Simulation summary

hcp cobalt metal (space group P6_3/mmc, no. 194), +2% biaxial strain in the (0001) plane, other dimensions held by DFT (PBE) → DOS within ~0.2 eV of EF 0.857 states/eV per atom, spin polarization near the Fermi level -63.12 %, largest atomic spin magnetic moment 1.689 Bohr magnetons [lab value: unstrained Co (P63/mmc): ordered moment 1.71 μB (powder, for Co)]
SnTiSi2O8 (space group Pmmm) by DFT (PBE) → frequency of the lowest Γ-point optical mode (negative values denote imaginary frequencies) -157.7 1/cm, mean high-frequency relative permittivity 4.859
Mn2Fe3Ni7 (space group Fmmm), -0.5% biaxial strain in the (001) plane by MEAM (force field) → average volume per atom 11 Å³ per atom
YbMn2Sb2 (space group P-3m1), -2% biaxial strain in the (0001) plane by DFT (PBE) → largest atomic spin magnetic moment 4.116 Bohr magnetons [lab value: unstrained YbMn2Sb2 (trigonal CaAl2Si2-type, P-3m1): ordered moment 3.6 μB (for Mn, neutron diffraction)]
MnHfSi (space group P63/mmc) by MACE-MPA-0 (machine-learned potential) → frequency of the lowest Γ-point optical mode (negative values denote imaginary frequencies) -95.82 1/cm
N5Nb3Ta2 (space group R-3m, no. 166) by PET-MAD-S 1.6 (machine-learned potential) → elastic tensor component C44 153.2 GPa, Poisson's ratio from the Hill-averaged bulk and shear moduli 0.357, polycrystalline longitudinal elastic wave velocity vl 5.644 km/s, isotropic aggregate VS 2.660 km/s, Debye temperature from elastic constants 403.6 K
HfO6Pb2Ti (space group P4/mmm, no. 123), at 8 GPa by DFT (PBEsol) (remark: doubtful) → me* 0.71 m0
Ge2Te5V2 (space group P-3m1, no. 164), P-3m1 order with 43% unlike pairs by PET-OMat-S (machine-learned potential) (remark: doubtful: it includes the strain energy of another functional's geometry) → E_rel (reference: P-3m1 ordering, 29% unlike pairs) -22.19 meV/atom
CaCoMnP2 (space group I-4m2, no. 119) by SevenNet-0 (machine-learned potential) → ΔEf -0.8 eV per atom
Heusler CuRh2Sn, +2.4% biaxial strain in the (001) plane by DFT (PBEsol) → calculated energy gap 0.0 eV
CaBr2 (space group P-3m1) by PBE+D3(BJ) → frequency of the lowest Γ-point optical mode (negative values denote imaginary frequencies) 98.40 1/cm, mean high-frequency relative permittivity 3.202, n∞ (orientational average) 1.789, double refraction (ne − no) -0.081
Ta4Cr2N3 (space group C2/m) by DFT-LDA → DOS within ~0.2 eV of EF 0.754 states/eV per atom, spin polarization near the Fermi level -3.10 %, largest atomic spin magnetic moment 0.494 Bohr magnetons
Ti3AlN (space group Pm-3m), +1.5% uniaxial strain along [110] by MACE-MPA-0+D3(BJ) (machine-learned potential) → average volume per atom 14 Å³ per atom
O4SiZr (space group Cmmm, no. 65) by SevenNet-0 (machine-learned potential) → average volume per atom 11 Å³ per atom [lab value: O4SiZr (I41/amd): volume 10.95 Å³/atom (diffraction)]
AlInO3 (space group R3, no. 146), +0.75% biaxial strain in the (0001) plane by GLLB-SC → calculated minimum vertical band gap 4.717 eV
gallium monoselenide (GaSe), atomically thin sheet by optB88-vdW → frequency of the lowest Γ-point optical mode (negative values denote imaginary frequencies) 44.50 1/cm